First-principles data

In₄P₂AsSb (space group Pm)
functional: revTPSS
volume: 28.8 Å³ per atom

EuGe2-type strontium digermanide, (112̄0)-oriented surface, film 10.5 angstroms in thickness
functional: DFT-PBE
surface energy: 0.57 J/m²

Co3Ni4Cu3 (space group P3m1), Pd substituting for Ni (site 3 of 4), 25% Pd
functional: DFT-PBEsol
lattice constant a: 2.518 Å
lattice constant c: 20.39 Å
mean distance from the doped site to its 12 nearest neighbours: 2.581 Å
change in volume per atom: 5.042 %

SnGe₃ (space group R3m), substitutional arsenic on the germanium site (As_{Ge}) (next to 1 Ge and 3 Sn), 1/21 substitution
functional: DFT-PBE
remark: doubtful
density of states within about 0.4 eV of the Fermi level: 0.136 states/eV per atom

β-bismuth monoiodide, substitutional tin on the bismuth site (Sn_{Bi}) (5-fold site), 1/12 substitution
functional: PBE+D3(BJ)
lattice constant a: 14.52 Å
lattice constant b: 4.361 Å
lattice constant c: 10.54 Å
mean distance from the doped site to its 5 nearest neighbours: 3.131 Å
change in volume per atom: -1.078 %

orthorhombic palladium monosilicide, (010)-oriented surface, film 3.5 angstroms in thickness
functional: DFT-PBEsol
surface energy: 1.56 J/m²

CdPb₄STe₄ (space group R3m), (112̄0)-oriented surface, film 8.8 angstroms in thickness
functional: DFT (LDA)
electron affinity: 4.07 eV

PtHfSi (space group F4̄3m), neutral platinum vacancy defect (Vac_{Pt}), 24 atoms per supercell, pure elements as reference
functional: MACE-MPA-0+D3(BJ) (machine-learned potential)
formation energy: 2.88 eV

AlScN₂ (space group C2/m), (100)-oriented surface, film 6.6 angstroms in thickness
functional: DFT-PBE
mean distance to the nearest neighbour: 2.094 Å
distance between the film's outermost nuclei: 4.419 Å
shortest distance between two atoms: 2.045 Å

hafnium diselenide, two-dimensional crystal, -0.8% in-plane biaxial strain
functional: DFT-PBE
ionization energy: 5.34 eV

MoW₂S₆ (space group Cm), two-dimensional crystal, 2 monolayers
functional: MACE-MPA-0+D3(BJ) (machine-learned potential)
cleavage energy: 0.51 J/m²

HgGeSe2 (space group Pmn21), (100) surface, 3.9 Å film
functional: DFT-PBEsol
mean distance to the nearest neighbour: 2.484 Å
distance between the film's outermost nuclei: 3.179 Å
shortest distance between two atoms: 2.382 Å

Al₅CuNbTi (space group P4/mmm)
functional: optB88-vdW
density of states within about 0.4 eV of the Fermi level: 0.708 states/eV per atom

WSSe (space group R3m)
functional: PET-OMAD-S+D3(BJ) (machine-learned potential)
volume: 17.6 Å³ per atom

WTiNaO₄ (space group P3m1), two-dimensional crystal, thickness 1 layer
functional: DFT (LDA)
magnetic moment: 0.08 μB per atom

sodium bismuthide (space group Fm3̄m), (110)-oriented surface, film 16.1 angstroms in thickness
functional: DFT-r2SCAN
computed band gap: 0.16 eV
experiment: Na3Bi (bilayer (two triple layers), (001) oriented, P63/mmc): band gap = 0.41 eV (few layers, film, 2 layers, 5 K, scanning tunnelling spectroscopy)

Ga3AsSb2 (space group P3m1), Zn substituting for Ga (next to 3 As and 1 Sb), 1 in 12
functional: DFT-PBEsol
density of states within about 0.4 eV of the Fermi level: 0.139 states/eV per atom

SrCdSnH2 (space group P3m1)
functional: DFT-r2SCAN
lowest optical phonon at the zone centre (negative if imaginary): 79.20 cm⁻¹

cubic strontium fluoride (space group Fm3̄m), (111)-oriented surface, film 10.1 angstroms in thickness
functional: DFT-PBE
electron affinity: 1.39 eV

Ga2AlAsSb2 (space group Imm2), (100) surface, 4.3 Å film
functional: PBE+D3(BJ)
ionization energy: 4.95 eV

TiZrS₆, two-dimensional crystal
functional: DFT-r2SCAN
remark: doubtful
electron affinity: 5.16 eV

titanium monosilicide, (001)-oriented film, around 10 angstroms thick, outermost silicon swapped out for aluminum
functional: DFT-PBE
magnetic moment: 0.17 μB per atom

YLa (space group P3m1)
functional: DFT-r2SCAN
density of states within about 0.2 eV of the Fermi level: 1.496 states/eV per atom
mean Fermi velocity: 2.293 10⁵ m/s

Cd2AsCl (space group P3m1), (11-20) surface, 9.0 Å film
functional: DFT-PBE
electron affinity: 4.36 eV